Computed values

We ran r2SCAN on TaC (P3m1, no. 156) and found that its density of states within about 0.2 eV of the Fermi level is 0.412 states/eV per atom.
When ScYAlN3 (I4mm, no. 107) is calculated with PW91, the computed smallest direct gap is 0.521 eV.
We ran CHGNet 0.3.0 (machine-learned potential) on TaVCo4 (F-43m) and found that its volume is 12.1 Å³/atom.
We ran r2SCAN on HS (P63mc) and found that its density of states within about 0.2 eV of the Fermi level is 0.452 states/eV per atom and its mean Fermi velocity is 6.419 10⁵ m/s.
When TaZrTi2Si8 (Amm2) is calculated with PET-MAD-S 1.6 (machine-learned potential), the bulk modulus is 136 GPa.
When ScIn2GaO6 (R3, no. 146) ([1-100] axis strained uniaxially by -1%) is calculated with PBEsol, the computed smallest direct gap is 2.603 eV.
We ran PBE on Co3Fe (Pm-3m) and found that its elastic constant C12 is 170.2 GPa, its elastic constant C44 is 129.3 GPa, its largest spin moment on one atom is 2.635 μB, its Poisson's ratio (Hill average) is 0.313, its longitudinal speed of sound in a polycrystal is 6.044 km/s and its transverse speed of sound in a polycrystal is 3.155 km/s.
When Sn5Ge4Si (Cm) is calculated with revTPSS, the formation energy is 0.06 eV/atom.
When Cd2InP (Cmcm, no. 63) is calculated with PBE, the volume is 26.1 Å³/atom.
We ran PBE on PdNi3 (Cmmm, no. 65) and found that its density of states within about 0.2 eV of the Fermi level is 1.575 states/eV per atom, its mean Fermi velocity is 2.483 10⁵ m/s, its spin polarisation near the Fermi level is -78.73 % and its largest spin moment on one atom is 0.779 μB.
When VPtS2Se2 (C2/m) is calculated with HSEsol, the largest spin moment on one atom is 1.615 μB.
When L10 PtFe is calculated with PBEsol, the volume is 13.6 Å³/atom. As measured, it has a volume of 13.70 Å³/atom (diffraction).
We ran Stillinger-Weber (force field) on Cd4HgSe2Te3 (Imm2, no. 44) (-0.5% (100) biaxial strain) and found that its energy relative to the unstrained cell is 0.428 meV/atom and its mean in-plane stress, positive in tension is -0.431 GPa.
We ran PET-OMat-S (machine-learned potential) on Pb2GeSn (P3m1, no. 156) (remark: without LO-TO splitting) and found that its highest zone-center phonon frequency is 216 cm-1.
We ran PBE on Ni3Cd3AlAs (Pmm2, no. 25) and found that its volume is 16.2 Å³/atom.
We ran r2SCAN on YRh5 (P6/mmm, no. 191) and found that its computed band gap is 0.00 eV. As measured, it has a band gap of 0 eV (a metal, no gap).
When Sc2AlN3 (Immm) is calculated with PET-OMat-S (machine-learned potential), the formation energy is -1.64 eV/atom.
When MgAgAs-type LuNiSb (under biaxial strain of +3.6% in the (111) plane, other dimensions fixed) is calculated with PBEsol, the energy relative to the unstrained cell is 36.27 meV/atom and the mean in-plane stress, positive in tension is 7.598 GPa.
When MgZn2O3 (Imm2, no. 44) ([001] axis strained uniaxially by +2.4%) is calculated with PBEsol (remark: doubtful; without LO-TO splitting), the highest zone-center phonon frequency is 532 cm-1.
When tetragonal TiH2 (-0.5% (110) biaxial strain) is calculated with PBEsol, the volume is 6.9 Å³/atom. In the lab, unstrained TiH2 (I4/mmm) shows a volume of 7.25 Å³/atom (diffraction).
When Ti4Al2CO (P-3m1, no. 164) is calculated with PBEsol, the density is 4.308 g/cm³, the mean distance to the nearest neighbour is 2.262 Å, the lattice constant a is 2.990 Å, the lattice constant c is 13.61 Å and the mean distance from the O site to its 6 nearest neighbours is 2.105 Å.
When NaLaZr2O6 (P4/mmm, no. 123) is calculated with PBE (remark: doubtful), the mean electron effective mass is 0.62 m_e.
We ran PBE on GaAlNBi (Pmm2, no. 25) and found that its volume is 20.1 Å³/atom.
We ran PBEsol on MnNb2O6 (P42/mnm, no. 136) (at the lattice parameters of MgNb2O6) and found that its largest spin moment on one atom is 4.201 μB.
We ran PBEsol on Mg3Zn2O5 (R-3m, no. 166) and found that its lattice constant a is 3.000 Å, its lattice constant c is 36.53 Å, its density is 4.962 g/cm³, its mean distance to the nearest neighbour is 2.109 Å, its shortest distance from Mg to its first shell of neighbours is 2.100 Å and its longest distance from Mg to its first shell of neighbours is 2.116 Å.
When NaMgAlS3 (C2/c, no. 15) is calculated with r2SCAN, the formation energy is -1.28 eV/atom.
We ran PET-MAD-S 1.6 (machine-learned potential) on Ge3Si (P-4m2, no. 115) (remark: without LO-TO splitting) and found that its highest zone-center phonon frequency is 389 cm-1.
We ran PBE on TaNb (P4/nmm, no. 129) (-1% (001) biaxial strain) and found that its density of states within about 0.2 eV of the Fermi level is 1.460 states/eV per atom, its energy relative to the unstrained cell is 2.520 meV/atom and its mean in-plane stress, positive in tension is -2.190 GPa.
We ran EAM (force field) on NiCoPt2 (Cmmm, no. 65) (-2% (010) biaxial strain) and found that its energy relative to the unstrained cell is 5.356 meV/atom and its mean in-plane stress, positive in tension is -3.459 GPa.
When ScFe5 (P6/mmm, no. 191) (P = 2 GPa) is calculated with PBE, the density of states within about 0.2 eV of the Fermi level is 0.902 states/eV per atom, the spin polarisation near the Fermi level is 12.26 % and the largest spin moment on one atom is 1.972 μB.
When diamond (C) is calculated with HSE06@PBE, the computed band gap is 5.27 eV. Measurements on it find a band gap of 5.5 eV (diamond, 298 K).
We ran SevenNet-0 (machine-learned potential) on Ba2TiNbO6 (P4/mmm, no. 123) ([100] axis strained uniaxially by -1%) and found that its energy relative to the unstrained cell is 0.946 meV/atom and its uniaxial stress, positive in tension is -2.213 GPa.